{"formula": "rhombohedral Ga2Al3P2As3", "sg": "R3m, no. 160", "case": "same cell size and shape as In2Al3P2As3", "xc": "r2SCAN", "theoretical band-gap energy [eV]": 0.94}
{"formula": "hexagonal WC", "sg": "P-6m2", "xc": "PBE", "cell volume per atom [Å³/atom]": 10.4, "expt.": "volume = 10.38 Å³/atom (diffraction)"}
{"formula": "fcc aluminium", "xc": "AM05", "cell volume per atom [Å³/atom]": 16.1, "expt.": "volume = 16.60 Å³/atom (diffraction)"}
{"formula": "high quartz (silicon(IV) oxide)", "case": "uniaxial [0001] strain of +1%", "xc": "non-SCC DFTB (tight binding)", "cell volume per atom [Å³/atom]": 13.0, "expt.": "unstrained SiO2 (P6222): volume = 13.23 Å³/atom (diffraction)"}
{"formula": "tetragonal Mg2CoAg", "sg": "P4/mmm, no. 123", "xc": "PET-OMat-S (machine-learned potential)", "cell volume per atom [Å³/atom]": 16.1}
{"formula": "monoclinic InAl2N3", "sg": "Cc, no. 9", "xc": "PBEsol", "harmonic average of the effective mass of holes over crystal directions [m0]": 0.708}
{"formula": "HfNb2CN2", "sg": "P-3m1", "xc": "revPBE", "mean density of states in a window of roughly ±0.2 eV centred on E_F [states/eV per atom]": 0.362}
{"formula": "hexagonal boron monophosphide", "sg": "P-6m2, no. 187", "xc": "GFN1-xTB (tight binding)", "mean density of states in a window of roughly ±0.2 eV centred on E_F [states/eV per atom]": 0.420, "average v_F [10⁵ m/s]": 10.33, "ΔE relative to the WZ phase [meV atom⁻¹]": 1141}